Computed values

DFT (LDA) run on Ga₄PNSb₂ (I-4) finished: volume = 20.3 Å³/atom
RPBE run on ordered Mg₀.₅Zn₀.₅Te (P3m1), +4.5% (11-20) biaxial strain finished: volume = 35.1 Å³/atom
SevenNet-l3i5 (machine-learned potential) run on SrTiO₃ (Imma) finished: volume = 12.2 Å³/atom [experiment: SrTiO3 (Pm-3m): volume = 11.91 Å³/atom (diffraction)]
DFT-PBE run on ordered InP₀.₅As₀.₅ (R3m), +2.4% (0001) biaxial strain finished: volume = 29.0 Å³/atom
PBE+U run on Lu₂Ni₂O₅ (Pbam) finished: volume = 11.1 Å³/atom
DFT (LDA) run on NaZnHF₂ (Pmmm) finished: volume = 10.3 Å³/atom
DFT-PBE run on CsI (Fm-3m), -3% (001) biaxial strain finished: volume = 57.6 Å³/atom [experiment: unstrained CsI (Pm-3m): volume = 47.62 Å³/atom (diffraction)]
DFT-PBE run on Cd₂SnMgO₄ (P4mm) finished: volume = 15.3 Å³/atom
DFT-PBEsol run on α-Zr (P6₃/mmc), at 4 GPa finished: volume = 21.6 Å³/atom [experiment: Zr (P63/mmc) at ambient pressure: volume = 23.28 Å³/atom (diffraction)]
MACE-MPA-0+D3(BJ) (machine-learned potential) run on Na₂BiSbO₄ (P1) finished: volume = 15.2 Å³/atom
PET-MAD-S 1.6 (machine-learned potential) run on h-ScN (P63/mmc) finished: volume = 13.3 Å³/atom [experiment: ScN (Fm-3m): volume = 10.94 Å³/atom (diffraction)]
WC run on HfCr₂ (P6₃/mmc) finished: volume = 14.4 Å³/atom